Simulation summary

Measurements on unstrained SiO2 (P42/mnm) find an optical gap of 8.75 eV (single crystal, 290 K, optical absorption threshold). We ran PBE0@PBE on stishovite (silicon(IV) oxide) (uniaxially strained by +4.5% along [110]) and found that its calculated min. direct gap is 7.803 eV.